Within DFT-PBEsol, rock-salt caesium chloride [Fm-3m] is found to have a static k value of 6.1. In experiments on CsCl (phase not stated), the static permittivity is 7.2 (single crystal, low frequency).

Within Stillinger-Weber (force field), trigonal Cd2SSe [P3m1] (+1.5% [0001] uniaxial strain, lateral dimensions fixed) (remark: without LO-TO splitting) is found to have a highest Γ-point phonon frequency of 359 cm⁻¹.

tetragonal WSnO4 [P4/mmm] ((110)-plane biaxial strain: -1.2%) was studied in DFT-PBE, where its mean atomic volume equals 10.6 Å^3/atom. In experiments on unstrained WSnO4 (Pnna), the volume is 13.65 Å³/atom (diffraction).

orthorhombic Fe4Pt3Pd [Cmmm] (under biaxial strain of +1% in the (010) plane, other dimensions fixed) was studied in DFT-PBE, where its near-Fermi-level density of states (DOS, window half-width ≈ 0.2 eV) equals 0.684 states/eV per atom, its spin polarization near EF equals -46.95 %, its maximum site-projected spin moment equals 2.972 μB, its E_strain equals 3.789 meV per atom and its mean in-plane normal stress in the tension-positive convention equals 4.459 GPa.

trigonal GaAlCO [P3m1] (+3.6% [0001] uniaxial strain) was studied in revPBE, where its mean atomic volume equals 12.9 Å^3/atom.

monoclinic NbSnS4 [P2/m] (-1.5% [010] uniaxial strain) was studied in PBE+D3(BJ), where its mean atomic volume equals 20.8 Å^3/atom.

Within GW (G0W0 from PBE), matlockite (PbFCl) [P4/nmm] is found to have a calculated band gap of 4.82 eV. In experiments on it, the optical gap is 4.59 eV (single crystal, transmission edge).

A sheet of WAsBr (+0.5% biaxial strain in its plane) was studied in SCAN (remark: doubtful), where its valence band maximum below the vacuum level equals 6.10 eV.